RbPb2I5 (space group I4/mcm) by HSE06@PBE => calculated widest gap near the Fermi level 2.664 eV, calculated gap between filled and empty levels 2.664 eV
monoclinic Al₅GaNP₂As₃ (space group Cm, no. 8) by r2SCAN0+D4 => calculated widest gap near the Fermi level 1.628 eV, calculated gap between filled and empty levels 1.628 eV
trigonal Al₄Se₃S (space group P3m1, no. 156), neutral Se-on-S antisite, 32-atom supercell by LDA => calculated widest gap near the Fermi level 1.042 eV, calculated gap between filled and empty levels 1.042 eV
orthorhombic Ta₂O₅ (space group Cmmm, no. 65), O-site N (site 3 of 3), +1.5% (001) epitaxial strain, dopant fraction 1/20 by HSE06@PBE => calculated widest gap near the Fermi level 2.709 eV, calculated gap between filled and empty levels 2.709 eV, net spin moment of the cell 1 μB, largest spin moment on one atom 0.256 μB; vs measured: undoped Ta2O5 (phase not stated): band gap = 3.9 eV
tetragonal HfZrO₄ (space group I4₁/a, no. 88), neutral interstitial Hf, 24-atom supercell by HSE06@PBE => calculated widest gap near the Fermi level 3.542 eV, calculated gap between filled and empty levels 1.350 eV
orthorhombic Ga₂AlN₃ (space group Immm, no. 71), N-site C (site 2 of 2), 6.67% C substitution by r2SCAN+D3(BJ) => calculated widest gap near the Fermi level 1.436 eV, calculated gap between filled and empty levels 0.000 eV; vs measured: Ga2AlN3 (alloy, P63mc): band gap = 4.09 eV (film, photoluminescence peak)
tetragonal InGa₅Al₂N₈ (space group I4̄m2, no. 119), neutral interstitial Li atom, 32-atom supercell by PBEsol => calculated widest gap near the Fermi level 1.685 eV, calculated gap between filled and empty levels 0.000 eV
tetragonal Si₅C₄Ge (space group I4̄, no. 82), neutral Ge vacancy, 40-atom supercell by PBE => calculated widest gap near the Fermi level 0.491 eV, calculated gap between filled and empty levels 0.491 eV
trigonal WMo₃Se₂Te₆ (space group P3m1, no. 156) by PBE0@PBE => calculated widest gap near the Fermi level 1.367 eV, calculated gap between filled and empty levels 1.367 eV
hexagonal TlScS₂ (space group P6₃/mmc, no. 194), ε_biaxial = +1%, strain plane (0001) by HSE03 => calculated widest gap near the Fermi level 1.236 eV, calculated gap between filled and empty levels 1.236 eV; vs measured: unstrained TlScS2 (P63/mmc): band gap = 1.51 eV (optical)
trigonal CdZnSSe (space group P3m1, no. 156) by SCAN => calculated widest gap near the Fermi level 1.121 eV, calculated gap between filled and empty levels 1.121 eV; vs measured: Cd0.5Zn0.5S0.5Se0.5 (wurtzite, P63mc): band gap = 2.43 eV (film, 300 K, optical transmission)
molybdenite (MoS₂) (space group P6₃/mmc, no. 194), neutral Mo vacancy, 24-atom supercell by PBE => calculated widest gap near the Fermi level 0.272 eV, calculated gap between filled and empty levels 0.000 eV